[PBE] monoclinic SnGe4STe4 (Cm): computed minimum direct energy gap = 0.390 eV
[PBEsol] C38-type manganese aluminum germanide(100), t_film = 7.7 Å: mean density of states in a window of roughly ±0.2 eV centred on EF = 0.641 states/eV per atom, DOS spin polarization near EF = -10.19 %, largest on-site spin moment = 2.591 Bohr magnetons
[PBE] half-Heusler GdPtBi: lattice constant a = 6.792 Å; vs measured: a = 6.684 Å (single crystal, powder X-ray diffraction)
[PBE] orthorhombic CoNiCu(010) (Imm2), t_film = 3.5 Å: mean density of states in a window of roughly ±0.2 eV centred on EF = 1.234 states/eV per atom, DOS spin polarization near EF = -75.45 %, largest on-site spin moment = 1.799 Bohr magnetons
[PBE] trigonal MoSTe (P3m1), point defect N_S (site 4 of 4), N doping level: 25%: computed highest occupied to lowest unoccupied eigenvalue gap = 0.000 eV
[SevenNet-0 (machine-learned potential)] Sn2SiGeO8 (Immm): transverse wave speed cT in a polycrystalline solid = 4.209 km s⁻¹, Debye temperature from elastic constants = 634.4 K
[PET-MAD-S 1.6+D3(BJ) (machine-learned potential)] 2H-WSSe, two-dimensional (2D) nanosheet, 2 monolayers: cleavage energy Ecl = 0.49 J/m^2
[PBE] rhombohedral Cd5SeTe4 (R3m): lattice constant a = 4.624 Å, c-axis length = 56.55 Å, density ρ = 5.479 g/cm³, average nearest-neighbour interatomic distance = 2.808 Å, min. internuclear distance = 2.686 Å
[PBEsol] WRuSi (P31m), neutral W-on-Si antisite (3-fold site), 27-atom cell (remark: doubtful: the average over energy may be far from the value at the Fermi level itself, and can even change the other way): mean density of states in a window of roughly ±0.4 eV centred on EF = 0.785 states/eV per atom
[PBE] Heusler Co2MnGa (Fm-3m), neutral Ga-on-Co antisite, 32-atom cell: mean density of states in a window of roughly ±0.4 eV centred on EF = 0.594 states/eV per atom, DOS spin polarization near EF = 47.32 %, largest on-site spin moment = 2.681 Bohr magnetons
[PBEsol] monoclinic HfSnO4(010) (P2_1/c), t_film = 7.2 Å: E_vac − E_CBM = 5.42 eV
[revPBE] cubic Nb (niobium metal) (Im-3m), (110) slab, t_film = 7.0 Å: mean density of states in a window of roughly ±0.2 eV centred on EF = 1.393 states/eV per atom
[rev-vdW-DF2] orthorhombic SnGeSe2 (Pmc2_1), two-dimensional (2D) nanosheet, 3 monolayers (remark: doubtful): E_vac − E_CBM = 4.47 eV
[PBE] pyrite-type gold diantimonide(001), t_film = 6.7 Å: electron work function = 4.38 eV
[PBE0@PBE] monoclinic NaAuO2 (sodium aurate) (C2/m), (100) slab, t_film = 6.0 Å: computed band-gap energy = 3.61 eV
[PBE+D3(BJ)] trigonal Nb2W2S5Se3 (P3m1), neutral point defect V_Se (site 1 of 3), 36-site supercell (remark: doubtful): mean density of states in a window of roughly ±0.4 eV centred on EF = 0.335 states/eV per atom
[PBE+D3(BJ)] hexagonal W3MoS4Se4 (P-6m2): computed largest energy gap near the Fermi level = 0.843 eV, computed highest occupied to lowest unoccupied eigenvalue gap = 0.843 eV
[revPBE] delta-WN (P-6m2), (11-20) surface, 8.6 Å film: mean density of states in a window of roughly ±0.2 eV centred on EF = 0.526 states/eV per atom
[PBEsol] orthorhombic Fe2PtNi (Pmmm): total magnetic moment per atom = 1.60 Bohr magnetons per atom
[PBEsol] Ge2SiN4 (P21/m) (remark: doubtful: it includes the strain energy of another functional's geometry): E_f = -0.58 eV atom⁻¹
[PW91] hexagonal GaSe (gallium(II) selenide) (P6_3/mmc), (11-20) slab, t_film = 13.4 Å: mean density of states in a window of roughly ±0.2 eV centred on EF = 0.212 states/eV per atom
[r²SCAN] monoclinic Al8As7Sb (C2), point defect Zn_Al (site 2 of 4), sublattice concentration 1/16: ΔE_sub = 1.27 eV
[rSCAN] orthorhombic BaI2 (Pnma), (001) surface, 21.7 Å film (remark: doubtful: it includes the strain energy of another functional's geometry): E_surf = 0.16 J/m^2
[revTPSS] cubic InN (indium(III) nitride) (F-43m), (110) slab, t_film = 14.1 Å: ionisation energy = 5.15 eV
[PBEsol] orthorhombic Al2ZrO5 (Cmcm): harmonic mean of the directional hole effective masses = 1.126 m₀, isotropic shear modulus μ (Hill approximation) = 78.29 GPa, E_VRH = 203.2 GPa, highest zone-center phonon frequency of the computed cell = 837.5 cm⁻¹, Poisson's ratio (Hill) = 0.298, longitudinal wave velocity of the polycrystalline aggregate = 8.047 km s⁻¹
[HSE06@PBE] rhombohedral NaBiSe2(11-20) (R3m), t_film = 7.4 Å: E_vac − E_CBM = 3.43 eV
[PBEsol] GeSiCSn (P3m1): mean density of states in a window of roughly ±0.4 eV centred on EF = 0.094 states/eV per atom
[PBE+D3(BJ)] rhombohedral BiInSe3 (R3m), two-dimensional (2D) nanosheet, 2 monolayers: cleavage energy Ecl = 0.40 J/m^2
[vdW-DF-cx] orthorhombic K2AgBi (Cmcm): computed largest energy gap near the Fermi level = 0.940 eV, computed highest occupied to lowest unoccupied eigenvalue gap = 0.940 eV
[PBE] Cd3HgS2Se2 (Cm): harmonic mean of the directional hole effective masses = 0.165 m₀, isotropic shear modulus μ (Hill approximation) = 15.31 GPa, E_VRH = 41.52 GPa, Poisson's ratio (Hill) = 0.356, longitudinal wave velocity of the polycrystalline aggregate = 3.497 km s⁻¹
[r2SCAN+rVV10] orthorhombic RhCuF8 (Imm2) (remark: doubtful: it includes the strain energy of another functional's geometry): E_f = -1.50 eV atom⁻¹
[LDA] beta-sodium disulfide(11-20) (P6_3/mmc), t_film = 9.0 Å: ionisation energy = 3.97 eV